| Crystal | Symmetry | Case | Method | Remark | Result | expt. |
|---|---|---|---|---|---|---|
| AlAs<sub>4</sub>GaIn<sub>2</sub> | Pmm2, no. 25 | - | PET-MAD-S 1.6+D3(BJ) (machine-learned potential) | - | heat of formation -0.43 eV atom⁻¹ | - |
| Sc4AsN3 | Cm | - | PBEsol | - | orientationally averaged effective hole mass (harmonic average) 0.946 mₑ | - |
| Ir4Cd | R-3m | -1.5% biaxial strain in the (0001) plane | LAK | - | density of states within about 0.2 eV of the Fermi energy 0.845 states/eV per atom | - |
| As<sub>3</sub>GaIn<sub>2</sub> | P6<sub>3</sub>mc, no. 186 | -0.5% biaxial strain in the (0001) plane | PBEsol+D3(BJ) | - | mean atomic volume 25.4 Å^3/atom | - |
| AgCrLaO<sub>4</sub> | P4/nmm, no. 129 | - | r2SCAN | - | largest atomic spin magnetic moment 2.400 Bohr magnetons | - |
| TaTiW2 | F-43m | - | LDA | - | density of states within about 0.2 eV of the Fermi energy 1.089 states/eV per atom; average Fermi velocity 5.455 10⁵ m/s | - |
| PdSi<sub>4</sub>Ti<sub>2</sub>Zr | Pm, no. 6 | - | PBEsol | - | density of states within about 0.2 eV of the Fermi energy 0.646 states/eV per atom | - |
| Cl<sub>4</sub>CuK<sub>2</sub> | P4/mmm, no. 123 | - | r2SCAN | not the ground state | heat of formation -1.61 eV atom⁻¹ | Cl4CuK2 (phase not stated): formation enthalpy -1104 kJ/mol (single crystal, 298.15 K) |
| Ga<sub>3</sub>Li | Pm-3m, no. 221 | - | MACE-MPA-0 (machine-learned potential) | - | bulk modulus B 42 GPa | - |
| Ba<sub>3</sub>O<sub>9</sub>SrTa<sub>2</sub> | P6<sub>3</sub>/mmc, no. 194 | -1.6% biaxial strain in the (10-10) plane | r2SCAN | - | theoretical minimum vertical band gap 4.372 eV | - |
| gray antimony (Sb) | - | -1% biaxial strain in the (0001) plane | r2SCAN | - | mean atomic volume 31.3 Å^3/atom | unstrained Sb (R-3m): volume 29.96 Å³/atom (4 K, diffraction) |
| orthorhombic Mo₂VReS₈ | Pmm2 | - | r2SCAN+D3(BJ) | - | unit-cell parameter a 3.183 Å; unit-cell edge length b 11.87 Å; unit-cell parameter c 5.489 Å; density 5.487 g/cc; mean nearest-neighbour distance 2.366 Å; minimum first-shell distance around Mo 2.383 Å | - |
| Ga<sub>3</sub>La | Pm-3m, no. 221 | - | r2SCAN | - | mean atomic volume 22.0 Å^3/atom | - |
| Cu<sub>2</sub>PbS<sub>4</sub>Zn | I-4, no. 82 | - | r2SCAN | - | theoretical electronic band gap 0.00 eV | - |
| Pb4SSe3 | Pmm2 | started as Pm | PET-MAD-S 1.6 (machine-learned potential) | doubtful: it includes the strain energy of another functional's geometry | heat of formation -0.68 eV atom⁻¹ | - |
| IrNi<sub>7</sub>Si<sub>4</sub> | P-3m1, no. 164 | - | PBEsol | - | theoretical electronic band gap 0.00 eV | - |